Computed values

BEEF-vdW gives CuAgIn₂Se₂Te₂ (No. 1) a lowest optical phonon at the zone centre (negative if imaginary) of 34.44 cm⁻¹.
DFT-PBEsol predicts that Zn2TeSe (Cm) (+2.4% biaxial strain in the (001) plane) has a lattice constant a of 15.36 Å, a lattice constant b of 4.236 Å, a density of 4.619 g/cm³, a mean distance to the nearest neighbour of 2.484 Å, a shortest distance from Se to its first shell of neighbours of 2.415 Å and a strain normal to the (001) plane of -2.874 %.
PET-MAD-S 1.6 (machine-learned potential) gives ScHfTi₂P₂ (No. 107) a volume of 16.1 Å³ per atom.
DFT-HSE06 predicts that Cu₂NiSiO₄ (No. 10) (-0.8% [001] uniaxial strain) has a magnetic moment of 0.25 μB per atom.
DFT-HSE06 predicts that ordered RhCd₀.₅Hg₁.₅ (No. 65) (remark: without LO-TO splitting) has a highest zone-center phonon of 162 cm⁻¹.
DFT (LDA) gives magnesium telluride (MgTe) (No. 136) (under an applied pressure of 1 GPa) a calculated band gap of 2.45 eV. Experiment gives MgTe (F-43m) at ambient pressure a band gap of 3.6 eV.
DFT-HSE06 predicts that BeZnCdTe₃ (No. 9) has a hole mass (harmonic mean over directions) of 0.331 m_e and an energy of mixing from BeCd2Te3 and BeZn2Te3 in the Cc structure of 3.248 meV/atom.
DFT (LDA) gives ZnLaPt₂Al₂ (No. 164) a volume of 18.2 Å³ per atom.